[r²SCAN+D3(BJ)] ScSBr (C2/m): minimum optical phonon frequency ω_min at the Γ point (imaginary modes negative) = 37.92 1/cm
[DFT (PBEsol)] ordered Mg0.5Cd0.5Se (P-4m2): minimum optical phonon frequency ω_min at the Γ point (imaginary modes negative) = 39.40 1/cm, ⟨ε_∞⟩ = 5.998, n_∞ (orientational average) = 2.449
[DFT (PBEsol)] W2Se5O (I4/mmm): formation enthalpy = -0.1 eV atom⁻¹
[PET-OMAD-S (machine-learned potential)] Ga3BN2P2 (P-4m2): Hill shear modulus = 77.46 GPa, Hill Young's modulus E_H = 196.1 GPa, C11 = 232.8 GPa, C12 = 72.50 GPa, C13 = 106.6 GPa, C33 = 220.8 GPa
[DFT (PBEsol)] Mg2SiO4 (Fd-3m), -1.2% biaxial strain in the (001) plane: volume = 9 Å³ per atom [experiment: unstrained Mg2SiO4 (Fd-3m): volume 9.36 Å³/atom (diffraction)]
[r2SCAN meta-GGA] Rb2InAlS4 (P2/m): volume = 24 Å³ per atom
[HSE06+D3(BJ)] SbNSe (P2_1/c) (remark: doubtful: the cell isn't fully relaxed): formation enthalpy = 0.0 eV atom⁻¹
[HSE06 hybrid DFT] η-AuSn4 (Ccce), +1.6% [100] uniaxial strain: density of states N(E) averaged over approximately E_F ± 0.2 eV = 0.396 states/eV per atom, axial stress under uniaxial loading (tensile positive) = 1.059 GPa
[HISS] Cd2Ge (Fm-3m) (remark: without LO-TO splitting): highest phonon wavenumber at q = 0 (without LO–TO splitting) = 122 1/cm
[PET-MAD-S 1.6 (machine-learned potential)] La6Te4SO (C2/m), at 4 GPa: minimum optical phonon frequency ω_min at the Γ point (imaginary modes negative) = 50.61 1/cm
[HISS] Pd4InGaAl4 (C2/m), -2% [001] uniaxial strain: computed bandgap = 0.0 eV
[SevenNet-l3i5+D3(BJ) (machine-learned potential)] La3BiS3 (C2/m): Hill shear modulus = 15.48 GPa, Hill Young's modulus E_H = 42.07 GPa, ν_H = 0.359, longitudinal sound velocity v_l (polycrystalline) = 3.674 km s⁻¹, polycrystalline transverse sound velocity = 1.725 km s⁻¹, Debye temperature from elastic constants = 180.4 K
[SCAN+rVV10] In3AlN2P2 (Cm) (remark: doubtful: it includes the strain energy of another functional's geometry): formation enthalpy = -0.3 eV atom⁻¹
[MACE-MPA-0 (machine-learned potential)] Ni6In5Sn (R32): volume = 18 Å³ per atom
[PET-MAD-S 1.6+D3(BJ) (machine-learned potential)] MgHgSiGeP4 (I-4): C44 = 48.56 GPa, highest Γ-point phonon frequency of the simulation cell = 465.0 1/cm, excess enthalpy over a mechanical mixture of I-4 MgHgSi2P4 and I-4 MgHgGe2P4 = -0.960 meV/atom, ν_H = 0.291, longitudinal sound velocity v_l (polycrystalline) = 5.315 km s⁻¹, polycrystalline transverse sound velocity = 2.883 km s⁻¹
[r2SCAN meta-GGA] TeO2 (Fdd2): total (electronic + ionic) dielectric constant = 17 [experiment: TeO2 (P41212): static permittivity 23.4 (single crystal, 298 K)]
[r2SCAN meta-GGA] anti-ReO3-type sodium nitride: density of states N(E) averaged over approximately E_F ± 0.2 eV = 0.664 states/eV per atom, Fermi-surface average of v_F = 1.224 10⁵ m/s
[LDA+SOC] KAgGeCl6 (F-43m): volume = 22 Å³ per atom
[SevenNet-0+D3(BJ) (machine-learned potential)] AgZnInSeS2 (P1): Hill shear modulus = 13.74 GPa, Hill Young's modulus E_H = 38.20 GPa, highest Γ-point phonon frequency of the simulation cell = 306.9 1/cm, excess enthalpy over a mechanical mixture of Cm AgZnInS3 and Cm AgZnInSe3 = 2.248 meV/atom, ν_H = 0.390, longitudinal sound velocity v_l (polycrystalline) = 3.887 km s⁻¹
[PET-OMat-S (machine-learned potential)] cubic boron arsenide, +2% biaxial strain parallel to (110): volume = 14 Å³ per atom [experiment: unstrained BAs (F-43m): volume 13.63 Å³/atom (diffraction)]
[HSE06 hybrid DFT] RbNa2AgO2 (Pnnm), using the RbNa2AuO2 cell parameters: minimum optical phonon frequency ω_min at the Γ point (imaginary modes negative) = 42.21 1/cm
[DFT (PBEsol)] ZrNiSi (P6_3mc) (remark: doubtful): ab-plane electron-phonon resistivity at 300 K = 35.34 uOhm cm, phonon-limited resistivity along the c axis at 300 K = 90.78 uOhm cm, λ_ep = 0.255, electron mean free path at 300 K = 18.87 nm
[r2SCAN meta-GGA] Zr3Cu2 (I4/mmm): density of states N(E) averaged over approximately E_F ± 0.2 eV = 0.737 states/eV per atom
[HSE06 hybrid DFT] CdIn2SiO6 (R3), +1.5% biaxial strain parallel to (0001): computed smallest direct gap = 3.102 eV